* orthorhombic PdYGe (Pnma, no. 62), (101) slab: learned potential, on a structure that it relaxed and DFT didn't adsorption energy of H by a learned potential, on a structure that it relaxed and DFT didn't -0.46 eV, adsorption energy of O by a learned potential, on a structure that it relaxed and DFT didn't -1.43 eV, adsorption energy of OH by a learned potential, on a structure that it relaxed and DFT didn't -1.69 eV
* Ho2CrO5 (Pnma): r2SCANh formation energy -3.31 eV per atom
* cubic MgPo (magnesium polonide) (F-43m, no. 216): r²SCAN formation energy -0.78 eV per atom
* cubic nickel disulfide: r²SCAN magnetic moment 0.00 μB per atom
* orthorhombic FeNdTe3 (Pnma, no. 62): r2SCAN+rVV10 volume 26.6 Å³ per atom
* monoclinic PtNiZnMgS4 (Pc, no. 7): r2SCAN+rVV10 volume 17.5 Å³ per atom
* orthorhombic SrHfSe3 (strontium hafnium selenide) (Cmcm, no. 63), (011) slab: r2SCAN+rVV10 surface energy 0.69 J/m²
* Rb3Ba7Ni5Ir5O30 (R3m): r²SCAN density 7.29 g/cm³, energy above competing phases 25 meV/atom, cohesive energy 4.90 eV/atom, states at Fermi level 0.26 per eV per atom
* monoclinic RuInO3 (P21/c, no. 14): r²SCAN density 7.72 g/cm³, energy above competing phases 212 meV/atom, cohesive energy 4.69 eV/atom, states at Fermi level 0.10 per eV per atom
* orthorhombic VZrGe2 (Pbam, no. 55): r²SCAN (remark: the magnetic order is undecided) magnetic moment 0.00 μB per atom
* rock-salt BaSe (Fm-3m): the RPA on two polymorphs correction by the RPA to the energy above the start 0.0 meV per atom, energy above the start by the RPA 0.0 meV per atom
* orthorhombic VRbO2 (Ima2, no. 46): r2SCAN+U volume 17.4 Å³ per atom
* monoclinic HgCuO2 (P21/c, no. 14), (10-1) slab: r²SCAN surface energy 0.64 J/m²
* perovskite strontium hafnium sulfide: r2SCANh calculated band gap 1.56 eV
* A15 Nb3Si (Pm-3n, no. 223): r²SCAN volume 16.6 Å³ per atom; vs observed: Nb3Si (Pm-3m): volume 18.79 Å³/atom (diffraction)
* C15 Ni2La, (110) slab, no spin: r²SCAN (remark: perhaps lowered by a distortion) surface energy 1.01 J/m²
* monoclinic Co4Nb5Ge (C2/m, no. 12): r²SCAN (remark: the magnetic order is undecided) magnetic moment 0.40 μB per atom
* rhombohedral CrMgF6 (R-3, no. 148), reaction: cathode_Li: the RPA on a reaction (on r2SCAN's orbitals) mean voltage with Li down to 1.5 V by the RPA 3.24 V
* monoclinic ScNiCaO4 (Pc, no. 7): r2SCAN+U density 4.54 g/cm³, energy above competing phases 45 meV/atom
* trigonal TiCaP2O6 (P-3m1, no. 164): r2SCAN+U magnetic moment 0.00 μB per atom
* Ti12Mn12C5 (F-43m), (311) surface: r²SCAN surface energy 2.24 J/m²
* orthorhombic W2Ta2Ba5O13 (Cmcm, no. 63): r²SCAN shear modulus 84 GPa, Young's modulus 214 GPa
* CaVN2 (P4/nmm), double counting: following, bands: r2scan, kelvin: 600: r2SCAN+DMFT at 600 K magnetic ions' share of the states at the poorer edge of the gap by DMFT, taken as 0 if there is no gap or a wide band sets it 0.00 %
* tetragonal V2KTe2 (I4/mmm, no. 139), (001) slab: r2SCAN+rVV10 surface energy 0.42 J/m²
* Co3B (Cmcm), (011) surface: r²SCAN surface energy 2.62 J/m²
* Ti2NbGa (Fm-3m): r²SCAN calculated band gap 0.00 eV
* orthorhombic Ni2CuO3 (Ama2, no. 40): r2SCAN+U shear modulus 64 GPa, Young's modulus 174 GPa
* cubic SnV3C (Pm-3m, no. 221), double counting: fixed, bands: pbesol, kelvin: 600: PBEsol+DMFT at 600 K with a fixed double counting magnetic ions' share of the states at the poorer edge of the gap by DMFT, taken as 0 if there is no gap or a wide band sets it 0.00 %
* monoclinic GaFe7MnCd3S16 (C2, no. 5): r²SCAN density 3.63 g/cm³, energy above competing phases 44 meV/atom, cohesive energy 3.81 eV/atom
* orthorhombic Al2ZnNaN3 (Pmn21, no. 31): r²SCAN density 3.68 g/cm³, energy above competing phases 39 meV/atom, cohesive energy 4.39 eV/atom, states at Fermi level 0.01 per eV per atom
* rhombohedral CuF3 (copper(III) fluoride) (R-3, no. 148): r2SCAN+rVV10 volume 11.8 Å³ per atom
* SrInRhO4 (Pnma): r²SCAN volume 12.4 Å³ per atom